Computed values

Q: What does GW (G0W0 from PBE) give for HfTiS4 in P-4m2?
A: The computed bandgap is 1.0 eV.

Task: estimate the SevenNet-l3i5 (machine-learned potential) result for Fe2CoAu in P4/mmm (-4.5% biaxial strain in the (110) plane) (remark: doubtful: it relaxed to a cell whose proportions differ from the given one's by over 8%).
Answer: total energy per atom referenced to zero strain 47.64 meV atom⁻¹ and average in-plane stress (tensile positive) -13.20 GPa

Task: estimate the DFT-PBEsol result for a sheet of SnO (+0.8% biaxial strain in its plane).
Answer: lowest Γ-point phonon frequency excluding acoustic modes (imaginary reported as negative) 94.44 cm^-1

Q: What does DFT (LDA) give for AlB2-type YB2 in P6/mmm?
A: The density of states within about 0.2 eV of the Fermi energy is 0.331 states/eV per atom and the mean Fermi velocity ⟨v_F⟩ is 5.979 10⁵ m/s.

Task: estimate the PBE+D3(BJ) result for HfZr₃Se₈ in P3̄m1, trigonal (+1.6% equibiaxial strain in (0001), other strain components zero).
Answer: mean distance to the closest neighbouring atom 2.688 angstrom, minimum distance from Hf to its nearest neighbors 2.682 angstrom and longest Hf bond length in the first coordination shell 2.682 angstrom

Task: estimate the PET-OMAD-S (machine-learned potential) result for LaTiSi₂ in Pmn2₁, orthorhombic (-0.5% (001) biaxial strain).
Answer: cell volume per atom 19 Å^3/atom

Q: What does DFT-PBEsol give for Ba3Hf2SnO9 in P4/mmm?
A: The calculated density is 8.055 g cm⁻³, the mean distance to the closest neighbouring atom is 2.236 angstrom, the unit cell dimension a is 4.146 angstrom, the c-axis length is 12.38 angstrom and the Hf-site bond length averaged over the 6 nearest neighbours is 2.071 angstrom.

Task: estimate the MACE-MPA-0 (machine-learned potential) result for zinc-blende InP in F-43m.
Answer: cell volume per atom 27 Å^3/atom
In the lab, InP (F-43m) shows a volume of 25.27 Å³/atom (diffraction).

Q: What does LAK give for AlVO₄ in Cmmm, orthorhombic (remark: doubtful: it includes the strain energy of another functional's geometry)?
A: The ΔH_f is -2.8 eV atom⁻¹.

Q: What does PET-MAD-S 1.6 (machine-learned potential) give for Ba₂ZnSb₂ in Ibam, orthorhombic (+1% (001) biaxial strain)?
A: The total energy per atom referenced to zero strain is 1.556 meV atom⁻¹ and the average in-plane stress (tensile positive) is 0.678 GPa.

Q: What does AM05 give for Sn₂GeSiO₈ in Cmm2, orthorhombic (+2% equibiaxial strain in (001), other strain components zero)?
A: The computed min. direct gap is 0.566 eV.

Q: What does DFT (LDA) give for CoAl₅ in R3̄c, rhombohedral (at the lattice parameters of MoAl₅)?
A: The density of states within about 0.4 eV of the Fermi energy is 0.654 states/eV per atom.

Q: What does PET-OMAD-S+D3(BJ) (machine-learned potential) give for CsNaF₂ in R3̄m, rhombohedral (+1.5% equibiaxial strain in (0001), other strain components zero)?
A: The total energy per atom referenced to zero strain is 1.967 meV atom⁻¹ and the average in-plane stress (tensile positive) is 1.120 GPa.

Q: What does PET-OMat-S (machine-learned potential) give for MnAg in R3̄m, rhombohedral (remark: not the ground state)?
A: The cell volume per atom is 17 Å^3/atom.

Task: estimate the MACE-MPA-0 (machine-learned potential) result for CdMn₃Se₄ in P3m1, trigonal.
Answer: cell volume per atom 28 Å^3/atom

Q: What does rev-vdW-DF2 give for graphite (C) in P63/mmc (+1% biaxial strain in the (0001) plane)?
A: The total energy per atom referenced to zero strain is 6.307 meV atom⁻¹ and the average in-plane stress (tensile positive) is 11.84 GPa.